Computed values

Fe3Cu4 (R3, no. 146), +4.5% isotropic strain within the (10-10) plane by DFT-PBEsol => net spin moment 1.1 Bohr magnetons per atom
ScPd (Cmmm, no. 65) by DFT-HSE06 => DOS near EF (about ±0.4 eV) 0.486 states/eV per atom
Ti2Mg3Al3 (Pmmm, no. 47) by MACE-MPA-0 (machine-learned potential) => compression modulus 72 GPa
CaGa4O7 (C2/c, no. 15), uniaxially strained by +1.5% along [010], zero transverse strain by DFT-r2SCAN => mean NN distance 1.880 Å, shortest center-to-vertex distance in the Ga coordination polyhedron 1.817 Å, longest Ga–neighbour distance in the first coordination sphere 1.892 Å
MgLa2SiO6 (R-3, no. 148) by TM => electron effective mass 0.72 m_0
Sn4Zn2S3Se3 (C2/m, no. 12), at 4.5 gigapascals by DFT-r2SCAN => DOS near EF (about ±0.4 eV) 0.126 states/eV per atom
CsRb4CuSb2 (R-3m, no. 166) by PET-OMat-S+D3(BJ) (machine-learned potential) => V/N 39 Å^3/atom
Fe2Pt3Pd7 (C2/m, no. 12) by DFT-HSE06 => DOS near EF (about ±0.4 eV) 0.502 states/eV per atom, spin polarization near the Fermi level -48.69 %, largest local spin magnetic moment μ_spin 3.814 μB
BaSrPt2Pb6 (Amm2, no. 38) by DFT-r2SCAN => V/N 30 Å^3/atom
Pd3Ni3GeSi5 (P4mm), -1.2% uniaxial strain along [110] by MGGAC => calculated energy gap 0.0 eV
NpFe2 (Fd-3m, no. 227) by DFT (LDA) => net spin moment 0.2 Bohr magnetons per atom; vs lab value: saturation moment per atom 0.867 μB (cubic Laves phase (MgCu2 type), magnetization)
Sc2Al3P3S3 (Pmm2, no. 25) by PET-OMat-S (machine-learned potential) => compression modulus 40 GPa
Ta3TiMn8In4 (Pm-3m) by PBEsol+SOC (remark: doubtful) => net spin moment 0.6 Bohr magnetons per atom
SiC (P3m1, no. 156), +1% uniaxial deformation along [1-100] by EV93 => orientationally averaged effective hole mass (harmonic average) 0.679 m_0, median optical transition energy 7.543 eV; vs lab value: unstrained SiC (alpha, wurtzite, P63mc): hole mass 1 m_e (300 K)
La2Zr2O7 (P21, no. 4) by DFT-PBEsol (remark: doubtful) => orientationally averaged effective hole mass (harmonic average) 4.086 m_0
GaAl4N2Sb3 (R3m, no. 160) by PET-OMat-S (machine-learned potential) (remark: without LO-TO splitting) => highest Γ-point phonon frequency 688 cm-1
Mg2PbS3 (P-3m1, no. 164) by RPA@r²SCAN => ΔHf -1.4 eV per atom
Sn2Cu5S7 (C2, no. 5) by DFT-r2SCAN => shortest center-to-vertex distance in the Cu coordination polyhedron 2.274 Å, longest Cu–neighbour distance in the first coordination sphere 2.324 Å
C10H11NTe (P-1, no. 2) by r²SCAN+D3(BJ) => electron effective mass 2.32 m_0
C7H6N4Te (P-1, no. 2) by rVV10 (remark: doubtful: the cell isn't fully relaxed) => V/N 11 Å^3/atom
NaAlSiO4 (I-4, no. 82), ordered I-4 structure with 100% unlike-atom pairs by DFT-r2SCAN => V/N 13 Å^3/atom; vs lab value: NaAlSiO4 (P32): volume 13.44 Å³/atom (300 K, diffraction)
hexagonal LiO (P63/mmc, no. 194), +0.75% uniaxial deformation along [1-100] by DFT-r2SCAN => strong optical absorption onset E_onset at 10 μm⁻¹ 4.872 eV, R at 589 nm 7.849 %, refractive index n (λ = 589 nm) 1.778, absorption index k at 589 nm 0.000, refractive index n (λ = 193 nm) 1.512, absorption index k at 193 nm 0.170
CrPd3Au (C2/c, no. 15), antiferromagnetic order between adjacent (001) planes by r²SCAN-L => DOS near EF (about ±0.2 eV) 0.875 states/eV per atom, largest local spin magnetic moment μ_spin 3.327 μB
AlBrI2 (P-1, no. 2), at 4 gigapascals by rev-vdW-DF2 => V/N 31 Å^3/atom